First-principles data

| crystal | space group | system | measured | functional | remark | top optical phonon [cm⁻¹] |
|---|---|---|---|---|---|---|
| Ni2PdAl | P4/mmm | - | - | EAM (force field) | without LO-TO splitting | 302 |
| Ti2ZrCo3 | P4/mmm | - | - | PBEsol | without LO-TO splitting | 302 |
| monoclinic MnCoFe2Ni2 | P2/m | - | - | PET-OMat-S (machine-learned potential) | without LO-TO splitting | 289 |
| tetragonal caesium superoxide | I4/mmm | biaxially strained by -1.2% in the (001) plane | unstrained CsO2 (I4/mmm): highest zone-centre phonon = 1136 cm⁻¹ (single crystal, Raman) | r2SCAN | without LO-TO splitting | 1192 |